[r2SCAN] Sc2MgGeC (P4/mmm) (remark: metallic, and in good metals electrons carry most of the heat): bulk/shear modulus ratio = 1.14, longitudinal sound velocity vL = 7.57 km/s, transverse sound velocity = 4.81 km/s, average acoustic velocity = 5.29 km/s, θD = 614 K, minimal lattice thermal conductivity (k_min) = 1.5 W/(m K)
[r2SCAN+rVV10] SrAgSb (P6_3/mmc, No. 194): bulk/shear modulus ratio = 1.54, longitudinal sound velocity vL = 3.84 km/s, transverse sound velocity = 2.27 km/s, average acoustic velocity = 2.51 km/s, θD = 246 K, minimal lattice thermal conductivity (k_min) = 0.51 W/(m K); vs measured: longitudinal speed of sound = 3.803 km/s (polycrystal, 295 K, ultrasonic pulse), transverse speed of sound = 2.236 km/s (polycrystal, 295 K, ultrasonic pulse), Debye temperature = 243 K (polycrystal, from elastic constants, from room-temperature ultrasonic sound velocities)
[r2SCAN] La3Pd4Zn4 (Immm, No. 71) (remark: metallic, and in good metals electrons carry most of the heat): bulk/shear modulus ratio = 4.59, longitudinal sound velocity vL = 3.69 km/s, transverse sound velocity = 1.52 km/s, average acoustic velocity = 1.72 km/s, θD = 187 K, minimal lattice thermal conductivity (k_min) = 0.50 W/(m K)
[r2SCAN] LaScNi2P2 (P-3m1, No. 164) (remark: metallic, and in good metals electrons carry most of the heat): bulk/shear modulus ratio = 2.07, longitudinal sound velocity vL = 5.92 km/s, transverse sound velocity = 3.21 km/s, average acoustic velocity = 3.58 km/s, θD = 417 K, minimal lattice thermal conductivity (k_min) = 1.0 W/(m K)
[r2SCAN] Hf5RuZn4 (P4/mmm, No. 123) (remark: metallic, and in good metals electrons carry most of the heat): bulk/shear modulus ratio = 2.25, longitudinal sound velocity vL = 4.31 km/s, transverse sound velocity = 2.28 km/s, average acoustic velocity = 2.55 km/s, θD = 292 K, minimal lattice thermal conductivity (k_min) = 0.73 W/(m K)
[r2SCAN] ErPd2Ge (Pnma, No. 62) (remark: metallic, and in good metals electrons carry most of the heat): bulk/shear modulus ratio = 2.75, longitudinal sound velocity vL = 4.32 km/s, transverse sound velocity = 2.14 km/s, average acoustic velocity = 2.40 km/s, θD = 273 K, minimal lattice thermal conductivity (k_min) = 0.70 W/(m K)
[r2SCAN] PtGe2 (P21/c) (remark: metallic, and in good metals electrons carry most of the heat): bulk/shear modulus ratio = 3.44, longitudinal sound velocity vL = 4.08 km/s, transverse sound velocity = 1.87 km/s, average acoustic velocity = 2.11 km/s, θD = 238 K, minimal lattice thermal conductivity (k_min) = 0.63 W/(m K)
[r2SCAN] VCr3Rh4 (I4/mmm, No. 139) (remark: metallic, and in good metals electrons carry most of the heat): bulk/shear modulus ratio = 1.99, longitudinal sound velocity vL = 5.83 km/s, transverse sound velocity = 3.20 km/s, average acoustic velocity = 3.57 km/s, θD = 445 K, minimal lattice thermal conductivity (k_min) = 1.2 W/(m K)
[r2SCAN+rVV10] Ba2In5As5 (Pnma, No. 62): bulk/shear modulus ratio = 1.67, longitudinal sound velocity vL = 3.77 km/s, transverse sound velocity = 2.18 km/s, average acoustic velocity = 2.41 km/s, θD = 236 K, minimal lattice thermal conductivity (k_min) = 0.49 W/(m K)
[r2SCAN] Mg4P6N12S (I-43m): bulk/shear modulus ratio = 1.96, longitudinal sound velocity vL = 9.55 km/s, transverse sound velocity = 5.27 km/s, average acoustic velocity = 5.87 km/s, θD = 755 K, minimal lattice thermal conductivity (k_min) = 2.1 W/(m K)
[r2SCAN] ordered BaSn2.5Ge0.5 (I4mm, No. 107) (remark: metallic, and in good metals electrons carry most of the heat): bulk/shear modulus ratio = 2.37, longitudinal sound velocity vL = 2.97 km/s, transverse sound velocity = 1.54 km/s, average acoustic velocity = 1.72 km/s, θD = 161 K, minimal lattice thermal conductivity (k_min) = 0.33 W/(m K)
[r2SCAN] FeAuAl2 (P4/mmm, No. 123) (remark: metallic, and in good metals electrons carry most of the heat): bulk/shear modulus ratio = 2.03, longitudinal sound velocity vL = 5.06 km/s, transverse sound velocity = 2.76 km/s, average acoustic velocity = 3.07 km/s, θD = 381 K, minimal lattice thermal conductivity (k_min) = 1.0 W/(m K)
[r2SCAN+U] La2ZnNiO6 (R-3, No. 148): bulk/shear modulus ratio = 2.83, longitudinal sound velocity vL = 5.99 km/s, transverse sound velocity = 2.93 km/s, average acoustic velocity = 3.29 km/s, θD = 434 K, minimal lattice thermal conductivity (k_min) = 1.3 W/(m K)
[r2SCAN+rVV10] cadmium(II) selenide (P6_3mc, No. 186): bulk/shear modulus ratio = 3.78, longitudinal sound velocity vL = 3.61 km/s, transverse sound velocity = 1.60 km/s, average acoustic velocity = 1.80 km/s, θD = 176 K, minimal lattice thermal conductivity (k_min) = 0.41 W/(m K); vs measured: CdSe (hexagonal, class 6mm, P63mc): transverse speed of sound = 1.54 km/s (piezoelectrically stiffened shear mode v4D); CdSe (wurtzite, P63mc): Debye temperature = 230 K (80 K)
[r2SCAN] BaUO2(PO4)F (P21/c): bulk/shear modulus ratio = 1.97, longitudinal sound velocity vL = 4.16 km/s, transverse sound velocity = 2.29 km/s, average acoustic velocity = 2.55 km/s, θD = 307 K, minimal lattice thermal conductivity (k_min) = 0.79 W/(m K)
[r2SCAN] Mg4Ir7Sb6 (Im-3m, No. 229) (remark: metallic, and in good metals electrons carry most of the heat): bulk/shear modulus ratio = 2.06, longitudinal sound velocity vL = 4.65 km/s, transverse sound velocity = 2.52 km/s, average acoustic velocity = 2.81 km/s, θD = 318 K, minimal lattice thermal conductivity (k_min) = 0.78 W/(m K)
[r2SCAN+U] Ca3NiMnO6 (R-3c, No. 167): bulk/shear modulus ratio = 1.68, longitudinal sound velocity vL = 7.44 km/s, transverse sound velocity = 4.28 km/s, average acoustic velocity = 4.76 km/s, θD = 628 K, minimal lattice thermal conductivity (k_min) = 1.8 W/(m K)
[r2SCAN] CrMn3N (Pmn21) (remark: metallic, and in good metals electrons carry most of the heat): bulk/shear modulus ratio = 1.24, longitudinal sound velocity vL = 5.52 km/s, transverse sound velocity = 3.44 km/s, average acoustic velocity = 3.79 km/s, θD = 487 K, minimal lattice thermal conductivity (k_min) = 1.3 W/(m K)
[r2SCAN] Ba5Re3O15Cl (P6_3cm, No. 185): bulk/shear modulus ratio = 2.41, longitudinal sound velocity vL = 3.80 km/s, transverse sound velocity = 1.97 km/s, average acoustic velocity = 2.20 km/s, θD = 255 K, minimal lattice thermal conductivity (k_min) = 0.65 W/(m K)
[r2SCAN] SrAl2Ge2O8 (P-3, No. 147): bulk/shear modulus ratio = 2.44, longitudinal sound velocity vL = 6.24 km/s, transverse sound velocity = 3.21 km/s, average acoustic velocity = 3.59 km/s, θD = 438 K, minimal lattice thermal conductivity (k_min) = 1.2 W/(m K)
[r2SCAN] AgZnIn10S16 (P-4m2, No. 115) (remark: metallic, and in good metals electrons carry most of the heat): bulk/shear modulus ratio = 3.33, longitudinal sound velocity vL = 4.51 km/s, transverse sound velocity = 2.09 km/s, average acoustic velocity = 2.35 km/s, θD = 246 K, minimal lattice thermal conductivity (k_min) = 0.60 W/(m K)
[r2SCAN] Zr3Cu2In3 (P-62m, No. 189) (remark: metallic, and in good metals electrons carry most of the heat): bulk/shear modulus ratio = 2.20, longitudinal sound velocity vL = 4.71 km/s, transverse sound velocity = 2.51 km/s, average acoustic velocity = 2.80 km/s, θD = 309 K, minimal lattice thermal conductivity (k_min) = 0.74 W/(m K)
[r2SCAN+U] Ni4Mo4O17(O2) (P1): bulk/shear modulus ratio = 2.03, longitudinal sound velocity vL = 4.74 km/s, transverse sound velocity = 2.59 km/s, average acoustic velocity = 2.88 km/s, θD = 347 K, minimal lattice thermal conductivity (k_min) = 0.90 W/(m K)
[r2SCAN] Ca8N5 (F-43m, No. 216) (remark: metallic, and in good metals electrons carry most of the heat): bulk/shear modulus ratio = 2.24, longitudinal sound velocity vL = 6.12 km/s, transverse sound velocity = 3.24 km/s, average acoustic velocity = 3.62 km/s, θD = 394 K, minimal lattice thermal conductivity (k_min) = 0.94 W/(m K)
[r2SCAN] Zr2BSe (R-3m, No. 166) (remark: metallic, and in good metals electrons carry most of the heat): bulk/shear modulus ratio = 1.42, longitudinal sound velocity vL = 6.37 km/s, transverse sound velocity = 3.84 km/s, average acoustic velocity = 4.24 km/s, θD = 485 K, minimal lattice thermal conductivity (k_min) = 1.2 W/(m K)
[r2SCAN] Y3Sc2Sn3 (P6_3/mcm, No. 193) (remark: metallic, and in good metals electrons carry most of the heat): bulk/shear modulus ratio = 1.37, longitudinal sound velocity vL = 4.98 km/s, transverse sound velocity = 3.03 km/s, average acoustic velocity = 3.34 km/s, θD = 335 K, minimal lattice thermal conductivity (k_min) = 0.69 W/(m K)
[r2SCAN] Zn2SiAs3 (Imm2, No. 44) (remark: metallic, and in good metals electrons carry most of the heat): bulk/shear modulus ratio = 1.97, longitudinal sound velocity vL = 4.92 km/s, transverse sound velocity = 2.71 km/s, average acoustic velocity = 3.02 km/s, θD = 323 K, minimal lattice thermal conductivity (k_min) = 0.74 W/(m K)
[r2SCAN+rVV10] BaCr2Se4 (Pmmn): bulk/shear modulus ratio = 2.05, longitudinal sound velocity vL = 4.12 km/s, transverse sound velocity = 2.24 km/s, average acoustic velocity = 2.50 km/s, θD = 252 K, minimal lattice thermal conductivity (k_min) = 0.55 W/(m K)
[r2SCAN+rVV10] La3AlTe6 (Cmc2_1, No. 36): bulk/shear modulus ratio = 2.27, longitudinal sound velocity vL = 3.38 km/s, transverse sound velocity = 1.78 km/s, average acoustic velocity = 1.99 km/s, θD = 180 K, minimal lattice thermal conductivity (k_min) = 0.36 W/(m K)
[r2SCAN] SrPtGa6 (P4/mmm, No. 123) (remark: metallic, and in good metals electrons carry most of the heat): bulk/shear modulus ratio = 2.37, longitudinal sound velocity vL = 4.04 km/s, transverse sound velocity = 2.10 km/s, average acoustic velocity = 2.35 km/s, θD = 260 K, minimal lattice thermal conductivity (k_min) = 0.63 W/(m K)
[r2SCAN+rVV10] Ba2YS3 (C2/m) (remark: metallic, and in good metals electrons carry most of the heat): bulk/shear modulus ratio = 1.71, longitudinal sound velocity vL = 4.87 km/s, transverse sound velocity = 2.79 km/s, average acoustic velocity = 3.10 km/s, θD = 305 K, minimal lattice thermal conductivity (k_min) = 0.63 W/(m K)
[r2SCAN] Nb6MnRh (Pm-3, No. 200) (remark: metallic, and in good metals electrons carry most of the heat): bulk/shear modulus ratio = 2.12, longitudinal sound velocity vL = 5.87 km/s, transverse sound velocity = 3.16 km/s, average acoustic velocity = 3.53 km/s, θD = 407 K, minimal lattice thermal conductivity (k_min) = 1.0 W/(m K)